DFT results

Q: What does rVV10 give for Sn5GeAs6 (space group #8) (remark: without LO-TO splitting)?
A: The highest phonon wavenumber at q = 0 (without LO–TO splitting) is 234 cm⁻¹.

Task: estimate the HSEsol result for intermetallic RuCu2Ti (space group #216) (remark: without LO-TO splitting).
Answer: highest phonon wavenumber at q = 0 (without LO–TO splitting) 240 cm⁻¹

Q: What does PBEsol+D3 give for F (fluorine) (space group #166) (remark: without LO-TO splitting)?
A: The highest phonon wavenumber at q = 0 (without LO–TO splitting) is 1013 cm⁻¹.

Task: estimate the r²SCAN result for gallium aluminum nitride (GaAl5N6) (space group #156) (-1% axial strain in the [0001] direction) (remark: without LO-TO splitting).
Answer: highest phonon wavenumber at q = 0 (without LO–TO splitting) 891 cm⁻¹

Task: estimate the r²SCAN result for Al3GaP3As (space group Pmm2) (remark: without LO-TO splitting).
Answer: highest phonon wavenumber at q = 0 (without LO–TO splitting) 446 cm⁻¹

Task: estimate the DFT-LDA result for intermetallic ZnSn5 (space group #65) (remark: doubtful: it relaxed to a cell whose proportions differ from the given one's by over 8%; without LO-TO splitting).
Answer: highest phonon wavenumber at q = 0 (without LO–TO splitting) 141 cm⁻¹

Task: estimate the GGA-PBEsol result for tungsten silicide (WSi) (space group #198) (cell parameters taken from CrSi) (remark: without LO-TO splitting).
Answer: highest phonon wavenumber at q = 0 (without LO–TO splitting) 584 cm⁻¹

Q: What does PET-OMAD-S (machine-learned potential) give for intermetallic Hf3Rh6Zn2Ga (space group #71) (remark: without LO-TO splitting)?
A: The highest phonon wavenumber at q = 0 (without LO–TO splitting) is 201 cm⁻¹.

Q: What does r²SCAN give for Cd3Zn2S3Se2 (space group R3m) (remark: without LO-TO splitting)?
A: The highest phonon wavenumber at q = 0 (without LO–TO splitting) is 328 cm⁻¹.

Task: estimate the r²SCAN result for intermetallic ZrCu2 (space group #11) (cell parameters taken from ZrGe2) (remark: without LO-TO splitting).
Answer: highest phonon wavenumber at q = 0 (without LO–TO splitting) 219 cm⁻¹

Measurements on unstrained SrCO3 (Pnma) find a highest zone-centre phonon of 1546 cm⁻¹ (298 K, Raman spectroscopy).
Q: What does MACE-MPA-0 (machine-learned potential) give for SrCO3 (strontium carbonate) (space group #160) (-1% axial strain in the [1-100] direction) (remark: without LO-TO splitting)?
A: The highest phonon wavenumber at q = 0 (without LO–TO splitting) is 1393 cm⁻¹.

Task: estimate the GGA-PBEsol result for intermetallic V3W5 (space group #123) (remark: without LO-TO splitting).
Answer: highest phonon wavenumber at q = 0 (without LO–TO splitting) 324 cm⁻¹

Q: What does HSE give for intermetallic ZnLaYAl (space group #216) (remark: without LO-TO splitting)?
A: The highest phonon wavenumber at q = 0 (without LO–TO splitting) is 219 cm⁻¹.

Q: What does GGA-PBEsol give for Ga5Al3N6As2 (space group #156) (remark: without LO-TO splitting)?
A: The highest phonon wavenumber at q = 0 (without LO–TO splitting) is 700 cm⁻¹.

Task: estimate the GGA-PBEsol result for WZnAl2 (space group I-4m2) (at 5 GPa) (remark: without LO-TO splitting).
Answer: highest phonon wavenumber at q = 0 (without LO–TO splitting) 379 cm⁻¹

Task: estimate the DFT-LDA result for intermetallic PtZn3 (space group #25) (remark: without LO-TO splitting).
Answer: highest phonon wavenumber at q = 0 (without LO–TO splitting) 250 cm⁻¹

Task: estimate the r2SCAN+D3(BJ)-ATM result for Bi2Si2O7 (space group #12) (remark: without LO-TO splitting).
Answer: highest phonon wavenumber at q = 0 (without LO–TO splitting) 1051 cm⁻¹

Q: What does EAM (force field) give for intermetallic Cu2AgAu (space group #10) (remark: without LO-TO splitting)?
A: The highest phonon wavenumber at q = 0 (without LO–TO splitting) is 214 cm⁻¹.

Q: What does r2SCAN+D3(BJ) give for SbTe2 (space group #12) (remark: without LO-TO splitting)?
A: The highest phonon wavenumber at q = 0 (without LO–TO splitting) is 179 cm⁻¹.

Q: What does HSE give for BaRu2Sn (space group R-3m) (remark: without LO-TO splitting)?
A: The highest phonon wavenumber at q = 0 (without LO–TO splitting) is 243 cm⁻¹.

Task: estimate the SevenNet-l3i5 (machine-learned potential) result for Cu2GeS2Te (space group #44) ([010] axis strained by +2%, remaining dimensions unchanged) (remark: without LO-TO splitting).
Answer: highest phonon wavenumber at q = 0 (without LO–TO splitting) 307 cm⁻¹

Task: estimate the r²SCAN result for GaAl3As3Sb (space group #160) (remark: without LO-TO splitting).
Answer: highest phonon wavenumber at q = 0 (without LO–TO splitting) 378 cm⁻¹

Task: estimate the MACE-MPA-0 (machine-learned potential) result for D022 TaPt3 (remark: without LO-TO splitting).
Answer: highest phonon wavenumber at q = 0 (without LO–TO splitting) 140 cm⁻¹

Task: estimate the r²SCAN result for Hf2PdAl3 (space group R-3m) (remark: without LO-TO splitting).
Answer: highest phonon wavenumber at q = 0 (without LO–TO splitting) 476 cm⁻¹